Formula  Symmetry  System  experiment  Functional  Remark  Result
TiMn3P4O16  Pm  -  -  PBE+U  -  net magnetization 0.54 Bohr magnetons per atom
Cd<sub>4</sub>HgS<sub>5</sub>  Imm2, No. 44  +2% (001) biaxial strain  -  PBEsol  without LO-TO splitting  highest-frequency Γ mode without LO–TO splitting 287 cm-1
ScInN<sub>2</sub>  P4/mmm, No. 123  +0.5% [110] uniaxial strain  -  PBEsol  -  cell volume per atom 12.0 Å3/atom
Mg<sub>4</sub>H<sub>2</sub>O<sub>5</sub>  P-3m1, No. 164  -  -  PET-OMAD-S+D3(BJ) (machine-learned potential)  -  cell volume per atom 8.3 Å3/atom
GaAlB<sub>2</sub>N<sub>4</sub>  P3m1, No. 156  +1.5% (0001) biaxial strain  -  PBEsol  -  effective mass of electrons 0.65 m0
LaLu<sub>2</sub>TiO<sub>6</sub>  P3m1, No. 156  -  -  PBE  -  net magnetization 0.10 Bohr magnetons per atom
Ba2BiTaS6  Fm-3m  -  -  PET-OMat-S (machine-learned potential)  -  cell volume per atom 27.1 Å3/atom
ZnSc<sub>2</sub>PbO<sub>6</sub>  P-6m2, No. 187  -  -  PBEsol  doubtful  average DOS within approximately ±0.2 eV of the Fermi level 0.098 states/eV per atom
Ba<sub>2</sub>ZrTiO<sub>6</sub>  P4/mmm, No. 123  -  -  GLLB-SC  doubtful  hole eff. mass (directional harmonic avg.) 1.752 m0
SnSi<sub>4</sub>C<sub>5</sub>  R3m, No. 160  -  -  PBE  -  effective mass of electrons 0.34 m0
zinc-blende CdSe  F-43m  at 6 GPa  CdSe (P63mc) at ambient pressure: volume 28.05 Å³/atom (diffraction)  PBE  -  cell volume per atom 26.7 Å3/atom
NaCl-type lithium bromide  -  at 1.5 GPa  LiBr (NaCl structure, Fm-3m) at ambient pressure: band gap 7.6 eV  PBE+D3(BJ)  -  computed energy gap 5.45 eV
Mg3Zn2O5  I4/mmm  at 20 GPa  -  rigid-ion Morse (force field)  -  cell volume per atom 8.5 Å3/atom
Ba<sub>3</sub>Al<sub>3</sub>SiGe<sub>2</sub>  R32, No. 155  +3% (0001) biaxial strain  -  SCAN  -  computed energy gap 0.00 eV
PbTa2O6  Pnma  -  -  PBEsol  -  effective mass of electrons 1.08 m0
Ga4SeS3  Pm  -  -  PBE  doubtful: it relaxed to a cell whose proportions differ from the given one's by over 8%  hole eff. mass (directional harmonic avg.) 0.747 m0
Ti2Ga  P63/mmc  -  -  PBE  -  lowest Γ-point phonon frequency excluding acoustic modes (imaginary reported as negative) 101.7 cm-1
wurtzite gallium monophosphide  -  -  GaP (F-43m): volume 20.24 Å³/atom (diffraction)  r2SCAN  -  cell volume per atom 20.2 Å3/atom
HfTa<sub>2</sub>Si<sub>6</sub>  C222, No. 21  +0.8% (010) biaxial strain  -  PET-OMat-S (machine-learned potential)  -  cell volume per atom 15.4 Å3/atom
FeRh<sub>2</sub>Pd  P4mm, No. 99  with the lattice vectors of FeCo<sub>2</sub>Pd  -  TPSS  -  net magnetization 0.62 Bohr magnetons per atom
YZrFe<sub>2</sub>Co<sub>2</sub>  Imm2, No. 44  -  -  PBE  -  average DOS within approximately ±0.2 eV of the Fermi level 0.892 states/eV per atom; degree of spin polarisation around E<sub>F</sub> -45.28 %; largest atomic spin magnetic moment 2.052 μ_B
Pb<sub>2</sub>TiSnO<sub>6</sub>  Pmm2, No. 25  -  -  PBE  -  cell volume per atom 13.8 Å3/atom
sinoite (disilicon dinitride oxide)  -  -  -  PBE  -  computed energy gap 5.07 eV
rock-salt tin antimonide  -  -  volume 28.79 Å³/atom (diffraction)  optB86b-vdW  -  cell volume per atom 29.1 Å3/atom
Ge3SiO8  C2/m  +2.25% uniaxial strain along [100]  -  PBEsol  -  longest O bond length in the first coordination shell 1.941 Å; average strain perpendicular to the loading direction -0.700 %
wurtzite copper monochloride  P6<sub>3</sub>mc, No. 186  -  CuCl (F-43m): electron mass 0.5 m_e (quoted handbook value)  GFN1-xTB (tight binding)  -  effective mass of electrons 0.40 m0
PbCaCd<sub>2</sub>O<sub>4</sub>  P4/mmm, No. 123  -  -  SevenNet-0 (machine-learned potential)  -  lowest Γ-point phonon frequency excluding acoustic modes (imaginary reported as negative) -177.5 cm-1
GeOSe  P4/nmm, No. 129  -  -  PBE  -  cell volume per atom 21.2 Å3/atom
Mg<sub>2</sub>Cu<sub>5</sub>  I4/mmm, No. 139  under biaxial strain of +3% in the (001) plane, other dimensions fixed  -  optB88-vdW  -  average DOS within approximately ±0.2 eV of the Fermi level 0.334 states/eV per atom
Ba<sub>2</sub>ZrSnO<sub>6</sub>  P4/mmm, No. 123  -  -  PBE  doubtful  hole eff. mass (directional harmonic avg.) 1.264 m0
BiSb<sub>3</sub>Se<sub>2</sub>Te<sub>4</sub>  -  2D form, uniaxial strain of +1% parallel to the shortest primitive vector  -  TPSS  -  valence band maximum below the vacuum level 5.12 eV
ZrVN<sub>2</sub>  P4/mmm, No. 123  -  -  MACE-MPA-0 (machine-learned potential)  not the ground state  bulk modulus 230 GPa